CrB-type NiB, compare: mixture by BEEF-vdW → BEEF-vdW formation energy -0.210 eV/atom, formation energy uncertainty from the BEEF-vdW ensemble 0.100 eV/atom, spread in the energy relative to the mixture of competing phases 21 meV/atom, ensemble fraction with E < E(competing-phase mixture) 43 % [observed: formation enthalpy = -46.4 kJ/mol (orthorhombic, 298 K)]
Ba₂SrTeO₆ (R3̄), compare: elements by BEEF-vdW → BEEF-vdW formation energy -2.379 eV/atom, formation energy uncertainty from the BEEF-vdW ensemble 0.244 eV/atom
C15 YIr₂, compare: elements by BEEF-vdW → BEEF-vdW formation energy -0.810 eV/atom, formation energy uncertainty from the BEEF-vdW ensemble 0.128 eV/atom [observed: formation enthalpy = -178 kJ/mol, or -0.616 eV per atom (give or take 0.029, by direct-synthesis calorimetry)]